DFT results

According to PBEsol, ordered Ge0.5Si0.5O2 [Cmmm] has a mean atomic volume of 8.6 Å^3/atom.

At the PBE level, zinc-blende SiGe [F-43m] shows a mean atomic volume of 22.0 Å^3/atom.

At the PBE level, HfZrVN3 [P3m1] (remark: doubtful) shows a mean atomic volume of 10.9 Å^3/atom.

According to PBE, Ta4WNbC6 [P3m1] has a mean atomic volume of 11.1 Å^3/atom.

According to r2SCAN, Cd2SSe [P4/mmm] has a mean atomic volume of 21.6 Å^3/atom.

At the PBEsol level, LiLaW2O8 [I-4] (-3% biaxial strain in the (001) plane) shows a mean atomic volume of 12.7 Å^3/atom.

According to MACE-MPA-0 (machine-learned potential), TaWCN [Pmm2] (-2% equibiaxial strain in (001)) has a mean atomic volume of 10.3 Å^3/atom.

According to vdW-DF2, C [Fd-3m] has a mean atomic volume of 6.1 Å^3/atom. Measurements on it find a volume of 5.67 Å³/atom (293 K, diffraction).

At the PBEsol level, TaSbO [C2/m] shows a mean atomic volume of 22.7 Å^3/atom.

According to r²SCAN+D3(BJ), Se [P3_121] (-1.5% equibiaxial strain in (0001)) (remark: doubtful: it relaxed to a cell whose proportions differ from the given one's by over 8%) has a mean atomic volume of 26.3 Å^3/atom. Experimentally, unstrained Se (P3121) has a volume of 27.26 Å³/atom (diffraction).

At the MACE-MPA-0 (machine-learned potential) level, RbSn2N3O12 [R-3] shows a mean atomic volume of 11.9 Å^3/atom.

According to PET-MAD-S 1.6 (machine-learned potential), Nb6AsP5 [Cm] (-1% uniaxial strain along [001]) has a mean atomic volume of 16.2 Å^3/atom.

According to PBE, GaAlN2 [Cm] (-2% biaxial strain in the (001) plane) has a mean atomic volume of 10.9 Å^3/atom.

At the PBE level, WPtS4 [P2/m] (at 6 GPa) shows a mean atomic volume of 17.8 Å^3/atom.

According to PET-OMAD-S (machine-learned potential), D019 V3Sn has a mean atomic volume of 15.0 Å^3/atom. As measured, it has a volume of 15.99 Å³/atom (diffraction).

At the PET-MAD-S 1.6 (machine-learned potential) level, ordered Sc0.25Ga0.25Al0.5N [Pm] (+1.6% equibiaxial strain in (001)) shows a mean atomic volume of 11.8 Å^3/atom.

According to SevenNet-0 (machine-learned potential), Pb2HfSnO6 [P4/mmm] has a mean atomic volume of 14.2 Å^3/atom.

According to PET-MAD-S 1.6 (machine-learned potential), CsKAgBiBr6 [F-43m] (+0.75% equibiaxial strain in (110)) has a mean atomic volume of 36.1 Å^3/atom.

At the SevenNet-0 (machine-learned potential) level, Ni3Si5Sb [P3m1] shows a mean atomic volume of 14.7 Å^3/atom.

At the LDA level, Be5Sc [P6/mmm] (-1.5% equibiaxial strain in (0001)) shows a mean atomic volume of 9.7 Å^3/atom.

At the PET-OMAD-S (machine-learned potential) level, ordered In0.75Al0.25P0.25As0.75 [Pm] shows a mean atomic volume of 26.1 Å^3/atom.

At the PBEsol level, SrPbRu2O6 [Amm2] (+1.6% equibiaxial strain in (001)) shows a mean atomic volume of 12.2 Å^3/atom.

According to vdW-DF-C09, Cu2GeSnO4 [P4mm] has a mean atomic volume of 13.3 Å^3/atom.

According to PBEsol, ordered Ba0.5Sr0.5HfO3 [P4/mmm] (+3% equibiaxial strain in (001)) has a mean atomic volume of 14.7 Å^3/atom.